Formula & Space group & System & Theory & Remark & Result & measured \\
\hline
tetragonal lanthanum copper oxytelluride (LaCuOTe) & P4/nmm, #129 & point defect V$_{\mathrm{Te}}^{0}$, calculated in a cell of 32 atoms & DD-RSH-CAM & - & calculated widest DOS gap near the Fermi level E$_{F}$ 1.844 eV; calculated ε(lowest unoccupied) − ε(highest occupied) 1.844 eV & undoped LaCuOTe (P4/nmm): band gap 2.31 eV (298 K, bulk) \\
Pt$_{3}$TeS$_{4}$Se & - & point defect Se$_{\mathrm{S}}^{0}$ (site 2 of 2) in a sheet, calculated in a cell of 36 atoms & DFT-HSE06 & - & calculated widest DOS gap near the Fermi level E$_{F}$ 2.167 eV; calculated ε(lowest unoccupied) − ε(highest occupied) 2.167 eV & - \\
wakefieldite (yttrium orthovanadate) & - & point defect Bi$_{\mathrm{V}}$, 1-in-6 replacement & DSH+SOC & - & calculated widest DOS gap near the Fermi level E$_{F}$ 5.367 eV; calculated ε(lowest unoccupied) − ε(highest occupied) 5.367 eV & undoped YVO4 (I41/amd): optical gap 4.0 eV (approximate absorption edge) \\
KNaPdSe2 & Cmc21 & Ag substituting for Pd, 1 in 6 & DFT (LDA) & - & calculated widest DOS gap near the Fermi level E$_{F}$ 0.490 eV; calculated ε(lowest unoccupied) − ε(highest occupied) 0.040 eV & - \\
Rb2PuCl6 & P-3m1 & Bi substituting for Pu, 16.7% Bi & DFT-HSE06 & doubtful & calculated widest DOS gap near the Fermi level E$_{F}$ 2.477 eV; calculated ε(lowest unoccupied) − ε(highest occupied) 0.407 eV & - \\
rhombohedral MgBiO$_{3}$ & R3, #146 & point defect Lu$_{\mathrm{Mg}}$ (site 2 of 2), 1-in-8 replacement & DFT-r2SCAN & - & calculated widest DOS gap near the Fermi level E$_{F}$ 1.054 eV; calculated ε(lowest unoccupied) − ε(highest occupied) 0.000 eV & - \\
monoclinic InAl$_{3}$PAs$_{3}$ & Pm, #6 & - & MVS & - & calculated widest DOS gap near the Fermi level E$_{F}$ 2.080 eV; calculated ε(lowest unoccupied) − ε(highest occupied) 2.080 eV & - \\
cubic diamond (carbon) & - & point defect Cl$_{\mathrm{C}}$, 1-in-54 replacement & HSE03 & - & calculated widest DOS gap near the Fermi level E$_{F}$ 2.235 eV; calculated ε(lowest unoccupied) − ε(highest occupied) 0.000 eV & undoped C (diamond, Fd-3m): band gap 5.4 eV (0 K) \\
Ag2GeS3 & Cm & - & DD-r²SCANH & - & calculated widest DOS gap near the Fermi level E$_{F}$ 1.880 eV; calculated ε(lowest unoccupied) − ε(highest occupied) 1.880 eV & Ag2GeS3 (Cmc21): band gap 1.98 eV (optical absorption edge) \\
monoclinic Na$_{2}$MnGeO$_{4}$ & Pc, #7 & point defect V$_{\mathrm{Na}}^{0}$ (site 1 of 2), calculated in a cell of 32 atoms & DFT-HSE06 & - & calculated widest DOS gap near the Fermi level E$_{F}$ 2.383 eV; calculated ε(lowest unoccupied) − ε(highest occupied) 0.218 eV; net magnetic moment of the simulation cell (spin only) 19 Bohr magnetons; maximum local spin moment 4.201 Bohr magnetons & - \\
Lu2AlNbO7 & Cm & neutral O vacancy (site 3 of 5), 33-atom cell & DFT-HSE06 & - & calculated widest DOS gap near the Fermi level E$_{F}$ 3.019 eV; calculated ε(lowest unoccupied) − ε(highest occupied) 3.019 eV & - \\
trigonal Ba$_{2}$SnTe$_{3}$ & P$\bar{3}$m1, #164 & point defect V$_{\mathrm{Te}}^{0}$ (next to 3 Ba and 3 Sn), calculated in a cell of 24 atoms & N12-SX & - & calculated widest DOS gap near the Fermi level E$_{F}$ 0.979 eV; calculated ε(lowest unoccupied) − ε(highest occupied) 0.979 eV & - \\
orthorhombic silver tetrathiophosphate (Ag$_{3}$PS$_{4}$) & Pmn2$_{1}$, #31 & point defect Ca$_{\mathrm{Ag}}$ (site 2 of 2), 1-in-12 replacement & DFT-HSE06 & - & calculated widest DOS gap near the Fermi level E$_{F}$ 1.986 eV; calculated ε(lowest unoccupied) − ε(highest occupied) 0.000 eV & undoped Ag3PS4 (Pmn21): optical gap 2.43 eV (at room temperature, by diffuse reflectance) \\
Zn2GaNO2 & Cmc21 & Ge substituting for Ga, 1 in 6 & DFT-PBEsol & - & calculated widest DOS gap near the Fermi level E$_{F}$ 1.001 eV; calculated ε(lowest unoccupied) − ε(highest occupied) 0.000 eV & - \\
O1-nickel dioxide & P$\bar{3}$m1, #164 & point defect Sn$_{\mathrm{Ni}}$, 1-in-9 replacement & DFT (LDA) & - & calculated widest DOS gap near the Fermi level E$_{F}$ 0.720 eV; calculated ε(lowest unoccupied) − ε(highest occupied) 0.720 eV & - \\
monoclinic Ba$_{2}$P$_{7}$Br & P2$_{1}$/m, #11 & - & DFT-HSE06 & - & calculated widest DOS gap near the Fermi level E$_{F}$ 2.371 eV; calculated ε(lowest unoccupied) − ε(highest occupied) 2.371 eV & - \\
rhombohedral BiAlO$_{3}$ & R3c, #161 & point defect Ta$_{\mathrm{Al}}$, 1-in-8 replacement & HSEsol & - & calculated widest DOS gap near the Fermi level E$_{F}$ 2.293 eV & - \\
monoclinic Hg$_{2}$InAlCl$_{4}$ & Cm, #8 & point defect Ga$_{\mathrm{In}}$, 1-in-4 replacement & DFT-HSE06 & - & calculated widest DOS gap near the Fermi level E$_{F}$ 1.481 eV; calculated ε(lowest unoccupied) − ε(highest occupied) 1.481 eV & - \\
orthorhombic CdSnO$_{2}$ & Pmm2, #25 & point defect V$_{\mathrm{Cd}}^{0}$ (site 1 of 2), calculated in a cell of 24 atoms & HSE06+D3(BJ) & - & calculated widest DOS gap near the Fermi level E$_{F}$ 0.388 eV & - \\
monoclinic gadolinium tantalate (GdTaO$_{4}$) & P2/c, #13 & point defect Re$_{\mathrm{Ta}}$, 1-in-4 replacement & HISS & doubtful & calculated widest DOS gap near the Fermi level E$_{F}$ 3.099 eV & - \\
Ga3B2As5 & Imm2 & neutral Li interstitial, 70-atom cell & DFT-PBEsol & doubtful: it relaxed to a cell whose proportions differ from the given one's by over 8% & calculated widest DOS gap near the Fermi level E$_{F}$ 0.487 eV; calculated ε(lowest unoccupied) − ε(highest occupied) 0.000 eV & - \\
rhombohedral Ac$_{2}$SH$_{4}$ & R$\bar{3}$m, #166 & point defect V$_{\mathrm{S}}^{0}$, calculated in a cell of 49 atoms & DFT-HSE06 & - & calculated widest DOS gap near the Fermi level E$_{F}$ 1.989 eV; calculated ε(lowest unoccupied) − ε(highest occupied) 1.229 eV & - \\
trigonal BaCu$_{2}$GeS$_{4}$ & P3$_{1}$21, #152 & point defect V$_{\mathrm{Cu}}^{0}$, calculated in a cell of 24 atoms & BEEF-vdW & doubtful: the moment doesn't fit the electron count, so bands are partly filled on this k-mesh & calculated widest DOS gap near the Fermi level E$_{F}$ 1.549 eV; calculated ε(lowest unoccupied) − ε(highest occupied) 0.000 eV & undoped BaCu2GeS4 (P3121): band gap 2.47 eV (powder) \\
tetragonal BeZnS$_{2}$ & I$\bar{4}$2d, #122 & point defect Cu$_{\mathrm{Zn}}$, 1-in-8 replacement & DD-r²SCANH & - & calculated widest DOS gap near the Fermi level E$_{F}$ 3.500 eV; calculated ε(lowest unoccupied) − ε(highest occupied) 0.000 eV; maximum local spin moment 0.366 Bohr magnetons & - \\